Computed values

Zr3S4Se2, 2D form | HSE06 | electron affinity 4.95 eV
CaCu5-type Co5Y, Zn atom occupying a Co lattice site (6-fold site), 10% Zn-doped | LDA | density of states within about 0.4 eV of the Fermi level 1.443 states/eV per atom | spin polarisation near the Fermi level -48.76 % | net spin moment of the cell 10.38 μB | largest spin moment on one atom 1.361 μB
rock-salt HoS | PBE | density of states within about 0.2 eV of the Fermi level 2.456 states/eV per atom | mean Fermi velocity 0.978 10⁵ m/s | spin polarisation near the Fermi level -90.28 % | largest spin moment on one atom 3.424 μB
TiO2 [Pnma] | Buckingham (force field) | volume 17.1 Å³/atom; vs experimental value: TiO2 (P42/mnm): volume = 10.40 Å³/atom (diffraction)